1. MnFe2Ga [Immm, #71], (010) surface plane, thickness t = 4.0 Å: DFT-LDA magnetic moment per atom 1.8 Bohr magnetons per atom
2. Ta2NiS4 [P-3m1, #164], two-dimensional structure, 1-layer: PBEsol+SOC magnetic moment per atom 0.1 Bohr magnetons per atom
3. Ti4NiZn [P4/mmm, #123], (110) surface plane, thickness t = 6.3 Å: DFT-LDA magnetic moment per atom 0.3 Bohr magnetons per atom
4. UPTe [I4/mmm]: rVV10 magnetic moment per atom 0.5 Bohr magnetons per atom; vs experiment: saturation moment per atom 0.4567 μB (5 K, spontaneous moment from easy-axis magnetisation)